Calculated properties

Q: What does LDA give for cubic ZrIrAgIn [F-43m]?
A: The density of states N(E) averaged over approximately E_F ± 0.2 eV is 0.718 states/eV per atom and the average electron speed at the Fermi level is 3.752 10⁵ m/s.

Q: What does MACE-MPA-0 (machine-learned potential) give for orthorhombic Ti3GaC [Cmcm] (uniaxial [001] strain of -0.8%) (remark: without LO-TO splitting)?
A: The maximum zone-center phonon frequency (no LO-TO splitting) is 491 1/cm.

Q: What does PET-OMat-S (machine-learned potential) give for monoclinic Mg2CoZn2Hg [C2/m] (constrained to the Mg2CoZn2Cu lattice) (remark: without LO-TO splitting)?
A: The maximum zone-center phonon frequency (no LO-TO splitting) is 353 1/cm.

Task: estimate the SCAN result for tetragonal MgAg2SiTe4 [I-42m].
Answer: effective mass of electrons 0.13 m_0

Task: estimate the B3PW91 result for Al6P5As [P-4m2].
Answer: theoretical electronic band gap 2.60 eV

Q: What does GGA-PBEsol give for tetragonal Na2ClI [I-42d]?
A: The average high-frequency dielectric constant is 2.481, the polarization-averaged long-wavelength refractive index is 1.575 and the birefringence n_∥ − n_⊥ relative to the optic axis is 0.004.

Q: What does BLYP give for tetragonal NbMoN [P4/nmm] (under biaxial strain of +2% in the (001) plane, other dimensions fixed)?
A: The density of states N(E) averaged over approximately E_F ± 0.2 eV is 0.380 states/eV per atom, the energy relative to the unstrained structure is 20.44 meV atom⁻¹ and the mean in-plane stress (negative in compression) is 11.54 GPa.

Q: What does r2SCAN+SOC give for cubic RuAuZn2 [Fm-3m]?
A: The density of states N(E) averaged over approximately E_F ± 0.2 eV is 0.371 states/eV per atom and the average electron speed at the Fermi level is 5.652 10⁵ m/s.

Task: estimate the HSE06 result for trigonal HfMn2Pt9 [P-3m1] (remark: doubtful).
Answer: formation energy from the elements -0.82 eV atom⁻¹

Q: What does PET-OMat-S (machine-learned potential) give for rhombohedral InGa4Al2P7 [R3m]?
A: The c44 is 39.69 GPa, the Poisson's ratio (Voigt–Reuss–Hill average) is 0.248, the Vickers hardness predicted by an empirical model is 6.792 GPa, the longitudinal sound velocity v_l (polycrystalline) is 6.069 km/s, the polycrystalline shear wave velocity is 3.512 km/s and the Debye characteristic temperature from elastic data is 416.7 K.

Q: What does TM give for cubic perovskite strontium ferrate(IV) [Pm-3m] (uniaxial ε_[001] = +4.5%, ε_⊥ = 0)?
A: The theoretical electronic band gap is 0.00 eV.
When SrFeO3 (Pm-3m) is measured, the band gap is 0.0 eV (film, ellipsometry).

Q: What does GGA-PBEsol give for tetragonal CuMg2AlS4 [I-42m]?
A: The hole conductivity effective mass (directional harmonic mean) is 1.126 m_0, the Hill-averaged shear modulus G_H is 23.73 GPa, the modulus of elasticity (Hill average) is 64.07 GPa, the c11 is 88.18 GPa, the c12 is 61.64 GPa and the c13 is 61.10 GPa.

Task: estimate the LDA result for rhombohedral KLaO2 [R-3m] (under 7.5 GPa).
Answer: cell volume per atom 16.3 Å^3/atom
Measurements on KLaO2 (R-3m) at ambient pressure find a volume of 18.49 Å³/atom (diffraction).

Task: estimate the r²SCAN result for cubic MgYAu2 [Fm-3m] (remark: doubtful: two programs disagree under PBEsol).
Answer: intrinsic resistivity at 300 K 17.9 μΩ cm

Q: What does LDA give for rhombohedral Sn3AsO4F3 [R3]?
A: The cell volume per atom is 15.7 Å^3/atom.

Task: estimate the PET-OMat-S (machine-learned potential) result for tetragonal KLi2SbS4 [I-42m].
Answer: compression modulus 24 GPa

Task: estimate the HSE06 result for trigonal PtZn2 [P-3m1].
Answer: cell volume per atom 15.0 Å^3/atom

Task: estimate the PET-OMat-S (machine-learned potential) result for rhombohedral In3B2P4Sb [R3m].
Answer: c11 69.08 GPa, c12 31.78 GPa, c13 43.56 GPa, c33 125.6 GPa and c44 -3.33 GPa

Q: What does MACE-MPA-0 (machine-learned potential) give for tetragonal LaIrGa3 [I4mm]?
A: The lowest optical phonon frequency at Γ (imaginary shown as negative) is 67.03 1/cm.

Q: What does AM05 give for Co3Pt [Pm-3m]?
A: The cell volume per atom is 11.6 Å^3/atom.

Task: estimate the PET-MAD-S 1.6 (machine-learned potential) result for tetragonal CGe2 [I41/amd].
Answer: cell volume per atom 15.1 Å^3/atom

Task: estimate the r²SCAN result for B20 manganese monosilicide (remark: without LO-TO splitting).
Answer: maximum zone-center phonon frequency (no LO-TO splitting) 447 1/cm
As measured, it has a highest zone-centre phonon of 452 cm⁻¹ (single crystal, 17 K, Raman scattering).

Q: What does r²SCAN give for tetragonal Rb2Ca2SbBi [P4mm] (uniaxial [100] strain of +1.5%)?
A: The static relative permittivity is 11.2.

Task: estimate the HSE06 result for V2CO [R3m].
Answer: density of states N(E) averaged over approximately E_F ± 0.2 eV 0.434 states/eV per atom and average electron speed at the Fermi level 4.375 10⁵ m/s

Task: estimate the r²SCAN result for rhombohedral Cd4S2SeTe [R3m] (uniaxial [1-100] strain of +0.75%).
Answer: cell volume per atom 28.6 Å^3/atom

Q: What does SevenNet-l3i5 (machine-learned potential) give for rhombohedral KCO3 (potassium peroxydicarbonate) [R-3c]?
A: The formation energy from the elements is -1.47 eV atom⁻¹.

Q: What does HSE06 give for tetragonal CoPt3Ni4 [P4/mmm] (remark: doubtful: it relaxed to a cell whose proportions differ from the given one's by over 8%)?
A: The formation energy from the elements is -0.27 eV atom⁻¹.

Task: estimate the HSE06 result for β-barium hexafluorozirconate (ε_biax = +1.5% in the (001) plane).
Answer: longest Zr–X distance (X = first-shell neighbor) 2.262 Å and out-of-plane strain normal to (001) -1.726 %

Q: What does r²SCAN give for cubic Zr3VO [Pm-3m]?
A: The lowest optical phonon frequency at Γ (imaginary shown as negative) is 154.4 1/cm.

Q: What does GGA-PBEsol give for cubic Ag3Ge [Pm-3m]?
A: The intrinsic resistivity at 300 K is 11.4 μΩ cm.

Task: estimate the PET-OMAD-S (machine-learned potential) result for fcc iridium (ε_biax = -0.8% in the (111) plane).
Answer: energy relative to the unstrained structure 5.278 meV atom⁻¹ and mean in-plane stress (negative in compression) -7.541 GPa

Task: estimate the HSE06 result for rhombohedral SrCaPt3Zn [R3m] (uniaxial [1-100] strain of -0.75%).
Answer: cell volume per atom 19.2 Å^3/atom